hexagonal close-packed lutecium, ε_biax = +2% in the (11-20) plane by HSE06 hybrid DFT -> theoretical VBM–CBM gap 0.00 eV; vs observed: unstrained Lu (P63/mmc): band gap = 0 eV (a metal, no gap)
orthorhombic indium gallium phosphide (InGa2P3) (space group C222, No. 21) by HSE06 hybrid DFT -> theoretical VBM–CBM gap 2.01 eV
monoclinic Pt3TeS5 (space group Cm, No. 8) by SCAN+rVV10 -> E_f -0.54 eV/atom
wurtzite magnesium selenide, +1.5% strain applied along the [1-100] axis by PET-OMat-S+D3(BJ) (machine-learned potential) -> strain energy 0.704 meV atom⁻¹, longitudinal stress in uniaxial tension (+) or compression (−) 0.606 GPa
monoclinic Al2Cu2SeS3 (space group C2, No. 5) by SOGGA -> theoretical VBM–CBM gap 1.51 eV
hexagonal Zr4SbC2As (space group P-6m2, No. 187) by WC (remark: doubtful: the average over energy may be far from the value at the Fermi level itself, and can even change the other way) -> mean density of states in a window of roughly ±0.2 eV centred on E_F 0.522 states/eV per atom
Cs3TaS2Po2 (space group Fmm2) by HSE06 hybrid DFT -> theoretical density 4.738 g/cm^3, average nearest-neighbor distance 2.841 Å, a-axis lattice constant 12.32 Å, unit cell dimension b 12.95 Å, unit-cell parameter c 9.330 Å, avg. 1NN shell distance (S site) 2.236 Å
monoclinic Mn-Ru-Bi compound MnRuBi4 (space group P2/m, No. 10) by PBEsol+SOC (remark: not the ground state) -> mean density of states in a window of roughly ±0.2 eV centred on E_F 0.621 states/eV per atom, maximum site-projected spin moment 2.716 Bohr magnetons, maximum magnitude of the site-projected orbital moment 0.083 Bohr magnetons
orthorhombic LaMgNO (space group Pmc21, No. 26) by r2SCAN meta-GGA -> atomic volume 16.4 Å³/atom
PdSe2F (space group C2221) by SevenNet-0 (machine-learned potential) -> E_f -0.56 eV/atom
hexagonal Ag-Au-Al compound AgAu2Al (space group P63/mmc, No. 194) by r2SCAN meta-GGA -> atomic volume 17.9 Å³/atom
rhombohedral Zn3CdSTe3 (space group R3m, No. 160) by GGA-PBEsol -> E_f -0.44 eV/atom
cubic manganese iron germanide (Mn2FeGe) (space group F-43m, No. 216) by HSE03 -> magnetic moment per atom 2.80 μB/atom
monoclinic manganese iron boride (Mn3FeB4) (space group Pm, No. 6) by BEEF-vdW -> magnetic moment per atom 0.91 μB/atom
orthorhombic MgCaSrAsSb (space group Cmc21, No. 36) by vdW-DF3-opt2 -> orientationally averaged effective hole mass (harmonic average) 0.335 m₀
trigonal silver fulminate (AgNCO) (space group R-3) by HLE16 -> average electronic part of the relative permittivity 2.728, orientationally averaged refractive index in the long-wavelength limit 1.652, Δn (n_e − n_o) 0.334